First-principles data

Within PBE0, Mg4SSe2Te (P3m1, #156) is found to have a calculated direct band gap of 3.110 eV.
Within PBEsol+D3, Al6P3As2Sb (Cm, #8) is found to have a ΔEf of -0.43 eV/atom.
Within MACE-MPA-0 (machine-learned potential), Ag2PdSn (Pm) (-3% uniaxial strain along [001], other dimensions held) is found to have an energy relative to the unstrained structure of 6.783 meV/atom and a tension-positive uniaxial stress of -4.262 GPa.
Experimentally, Fe0.5Ni0.5 (alloy, Fm-3m) has a saturation moment per atom of 1.65 μB (magnetisation). NiFe (R-3m, #166) was studied in LDA, where its total magnetic moment per atom equals 1.44 μB/atom.
Sc2Sb2S3Te3 (Cm, #8) was studied in PBE+D3(BJ), where its ρ_calc equals 5.061 g/cc, its nearest-neighbor distance averaged over all atoms equals 2.657 Å, its unit cell dimension a equals 19.59 Å, its cell length b equals 3.924 Å, its unit-cell parameter c equals 7.022 Å and its β (conventional cell) equals 99.02 degrees.
Within PBE, a 2D sheet of HfZrS2Se2 is found to have a calculated bandgap of 0.77 eV.
Experimentally, YAlO3 (P63/mmc) at ambient pressure has a volume of 12.34 Å³/atom (diffraction). yttrium orthoaluminate (R-3, #148) (at 8 GPa) was studied in revPBE, where its V/N equals 11.2 Å³/atom.
L12 Ag3Au (Pm-3m) (on the lattice of Ag3In) was studied in WC, where its N(E) within ~0.2 eV of EF equals 0.274 states/eV per atom, its isotropic shear modulus μ (Hill approximation) equals 27.68 GPa, its E_VRH equals 75.57 GPa, its second-order elastic constant C11 equals 111.1 GPa, its second-order elastic constant C12 equals 84.48 GPa and its second-order elastic constant C44 equals 44.93 GPa.
Within MACE-MPA-0 (machine-learned potential), MgZr2O5 (Cmcm, #63) is found to have a V/N of 14.1 Å³/atom.
Ta2Mo4Co7 (R3m, #160) was studied in MACE-MPA-0 (machine-learned potential), where its ΔEf equals -0.13 eV/atom.
PbSrRu2O6 (Fm-3m) was studied in vdW-DF-cx, where its total magnetic moment per atom equals 0.33 μB/atom.
Mn2ZrWO8 (Amm2) was studied in PBE, where its unit cell dimension a equals 6.543 Å, its cell length b equals 5.912 Å, its unit-cell parameter c equals 8.600 Å, its ρ_calc equals 5.121 g/cc and its nearest-neighbor distance averaged over all atoms equals 1.837 Å.
Sr2AgO4 (I4/mmm, #139) (+1% uniaxial strain along [100]) was studied in PBE, where its V/N equals 15.0 Å³/atom.
Ge4S2SeTe (Pm, #6) (+1% biaxial strain in the (001) plane) was studied in rev-vdW-DF2, where its V/N equals 23.9 Å³/atom.
Within r2SCAN, CsMnZn3F9 (P-6c2) is found to have a total magnetic moment per atom of 0.36 μB/atom.
Within MS2, B2 PtMn (at 10 GPa) is found to have a total magnetic moment per atom of 2.24 μB/atom.
MgZn5Te6 (Cm, #8) was studied in PBE, where its ρ_calc equals 5.088 g/cc, its nearest-neighbor distance averaged over all atoms equals 2.686 Å, its unit cell dimension a equals 16.37 Å, its cell length b equals 4.399 Å, its unit-cell parameter c equals 10.52 Å and its β (conventional cell) equals 105.7 degrees.
CuNi2O4 (Fd-3m, #227) was studied in PBEsol, where its unit cell dimension a equals 8.081 Å, its ρ_calc equals 6.165 g/cc, its nearest-neighbor distance averaged over all atoms equals 1.921 Å, its shortest O nearest-neighbour distance equals 1.919 Å and its maximum distance from O to its first-shell neighbors equals 1.936 Å.
Within optB88-vdW, Cu3CTe (Pmmm, #47) is found to have a V/N of 15.7 Å³/atom.
GaAlN2 (P3m1, #156) was studied in PBE, where its V/N equals 11.2 Å³/atom.
Within PBE, Re2SSe3 (P3m1, #156) is found to have a calculated bandgap of 0.00 eV.
AuBiSe2 (P3m1, #156) was studied in PET-OMAD-S (machine-learned potential), where its ΔEf equals 0.01 eV/atom.
Within PBE, La3TaO7 (Cmmm, #65) (+1% biaxial strain in the (001) plane) is found to have a unit cell dimension a of 7.815 Å, a cell length b of 11.28 Å, a unit-cell parameter c of 3.944 Å, a ρ_calc of 6.780 g/cc, a nearest-neighbor distance averaged over all atoms of 2.183 Å and a shortest Ta nearest-neighbour distance of 1.972 Å.
Within PBEsol, K3Na2Cl5 (Immm) (-0.5% uniaxial strain along [010]) is found to have a unit cell dimension a of 4.169 Å, a cell length b of 6.022 Å, a unit-cell parameter c of 21.28 Å, a ρ_calc of 2.117 g/cc, a nearest-neighbor distance averaged over all atoms of 2.893 Å and a shortest Cl nearest-neighbour distance of 2.782 Å.